First-principles data

## lithium tetraselenophosphate (Li$_3$PSe$_4$) (I$\bar{4}$2m)
WC results
remark: doubtful: it includes the strain energy of another functional's geometry
ΔH$_f$: -0.74 eV per atom

## CNbTa (P3m1)
DFT-r2SCAN results
computed energy band gap: 0.00 eV

## rock-salt NaCl (Fm$\bar{3}$m)
BLYP results
computed energy band gap: 4.93 eV
observed: band gap 8.6 eV (NaCl structure)

## Zr2PdPtSi4 (Pm), 1 + 1 superlattice
PET-OMAD-S (machine-learned potential) results
shear modulus (VRH average): 60.53 GPa
E$_{Hill}$: 160.8 GPa
highest zone-center phonon frequency of the computed cell: 369.6 cm^-1

## Al$_4$CoNi$_3$Si$_4$ (Cm), 2/2 SL
DFT-r2SCAN results
remark: doubtful: it includes the strain energy of another functional's geometry
ΔH$_f$: -0.46 eV per atom

## SSeV, free-standing 2D crystal
rSCAN results
remark: doubtful
work function: 5.62 eV

## Al3P2As (Cm)
PBEsol+D3 results
hole effective mass (harmonic mean over directions): 0.363 m0

## tungsten(IV) sulfide (WS$_2$), free-standing 2D crystal, bilayer, 180° twist, S on top of W
LAK results
ionization potential: 5.43 eV

## Co$_2$Rh$_2$Ru$_2$TaTi (Pmmm), 2/2 SL
SevenNet-0 (machine-learned potential) results
volume: 13.8 A^3/atom

## SeTeZn$_2$ (Pmn2$_1$)
SCAN results
remark: doubtful: it includes the strain energy of another functional's geometry
ΔH$_f$: -0.60 eV per atom

## CoNiPdPt (Pmmm)
EAM (force field) results
shear modulus (VRH average): 59.47 GPa
E$_{Hill}$: 163.0 GPa
highest zone-center phonon frequency of the computed cell: 258.3 cm^-1

## BiPt$_2$Sn (P$\bar{6}$m2)
PET-OMAD-S (machine-learned potential) results
ΔH$_f$: -0.40 eV per atom

## Cd2ZnHgSe2Te2 (Pm), 1 + 1 superlattice
mBJ results
average electron effective mass: 0.12 m0

## AsBa$_2$BiCd$_2$F$_2$ (P4mm), 1/1 SL
DFT-PBE results
average electron effective mass: 0.20 m0

## AsGa$_2$Sb (Pmn2$_1$), 2/2 SL
PET-MAD-S 1.6 (machine-learned potential) results
volume: 25.7 A^3/atom

## rock-salt lithium bromide (Fm$\bar{3}$m)
DFT-PBE results
volume: 20.9 A^3/atom
observed: volume 20.81 Å³/atom (diffraction)